Simulation summary

With HSEsol, we obtain for YIn2N3 (C2/c) a theoretical band gap of 1.78 eV.
With GW (G0W0@PBEsol), we obtain for ordered AgGa0.5Al0.5O2 (P-3m1, trigonal) a theoretical band gap of 2.26 eV.
With PBEsol, we obtain for MgCdHgSe3 (P3m1, trigonal) (remark: doubtful: the gap is so narrow that the bands may be inverted) a hole mass (harmonic mean over directions) of 0.080 m_e.
With PBEsol, we obtain for chalcopyrite MgSiAs2 a bulk modulus of 63 GPa.
Calculations on SnSi5Ge6 (C2, monoclinic) (+1% axial strain in the [010] direction) with PBEsol yield a hole mass (harmonic mean over directions) of 0.117 m_e, an energy relative to the unstrained cell of 0.671 meV/atom and a uniaxial stress, positive in tension of 0.995 GPa.
Calculations on TiTaRu2 (P4/mmm, tetragonal) with PBE (remark: doubtful: the average over energy may be far from the value at the Fermi level itself, and can even change the other way) yield a density of states within about 0.2 eV of the Fermi level of 0.808 states/eV per atom.
Calculations on Cd2ZnF6 (P-3m1) with rSCAN yield a volume of 12.2 Å³ per atom.
With PBE, we obtain for ordered Ta0.2Nb0.8N (Cm, monoclinic) (-2% axial strain in the [001] direction) a theoretical band gap of 0.00 eV.
With MACE-MPA-0 (machine-learned potential), we obtain for breathing pyrochlore CuInCr4S8 a bulk modulus of 82 GPa.
Calculations on Sn4Ge2Se3Te3 (P2/m, monoclinic) (external pressure of 4 GPa) with r²SCAN yield a lattice constant a of 7.261 Å, a lattice constant b of 4.189 Å, a lattice constant c of 10.33 Å, a density of 6.555 g/cm³ and a mean distance to the nearest neighbour of 2.943 Å.
With PBE, we obtain for CaTaTe3 (P6_3/mmc, hexagonal) a density of states within about 0.2 eV of the Fermi level of 0.488 states/eV per atom.
Calculations on ordered ZrGe0.5Si0.5O4 (I-4, tetragonal) ((110) plane strained biaxially by +3%, remaining dimensions unchanged) with GLLB-SC yield a theoretical smallest direct gap of 6.608 eV.
Calculations on NbN (I41md) with LDA yield a theoretical smallest direct gap of 0.612 eV.
Calculations on VS2 (P-3m1, trigonal) with LDA+SOC yield a density of states within about 0.2 eV of the Fermi level of 0.679 states/eV per atom and a mean Fermi velocity of 3.457 10⁵ m/s.
With PBE, we obtain for MgCdZnTe3 (P3m1, trigonal) a bulk modulus of 37 GPa.
Calculations on In2S3 (R-3c) with PBEsol+D3 yield a theoretical band gap of 0.61 eV. As measured, In2S3 (β, I41/amd) has a band gap of 2.1 eV (indirect).
Calculations on TbYAl4 (P6/mmm, hexagonal) (+1.2% isotropic strain within the (11-20) plane) with PBEsol yield a volume of 20.8 Å³ per atom.
With PET-MAD-S 1.6 (machine-learned potential), we obtain for rutile TiO2 (P4_2/mnm, tetragonal) (+1.5% isotropic strain within the (001) plane) a volume of 10.6 Å³ per atom. When unstrained TiO2 (P42/mnm) is measured, the volume is 10.40 Å³/atom (diffraction).
With PBE, we obtain for VNb2TaO8 (P2/m, monoclinic) ((100) plane strained biaxially by -1.5%, remaining dimensions unchanged) a mean distance to the nearest neighbour of 1.961 Å.
With vdW-DF-C09, we obtain for PdS2 (Pbca, orthorhombic) (-0.8% isotropic strain within the (001) plane) (remark: doubtful: it relaxed to a cell whose proportions differ from the given one's by over 8%) a density of states within about 0.4 eV of the Fermi level of 0.291 states/eV per atom, an energy relative to the unstrained cell of 0.655 meV/atom and a mean in-plane stress, positive in tension of -0.723 GPa.
With PBEsol, we obtain for ordered Sc0.25Al0.75N (P3m1, trigonal) (external pressure of 4 GPa) a mean electron effective mass of 0.90 electron masses.
Calculations on CdGeI4 (Pm, monoclinic) with PBE+D3(BJ) yield a shortest distance from I to its first shell of neighbours of 2.997 Å and a longest distance from I to its first shell of neighbours of 3.014 Å.
Calculations on HfPtSi2 (Pmma, orthorhombic) with PBE yield a theoretical band gap of 0.00 eV.
Calculations on ordered Hf0.75Ti0.25O2 (Pmm2, orthorhombic) with LDA yield an energy relative to the Immm order of 3.802 meV/atom.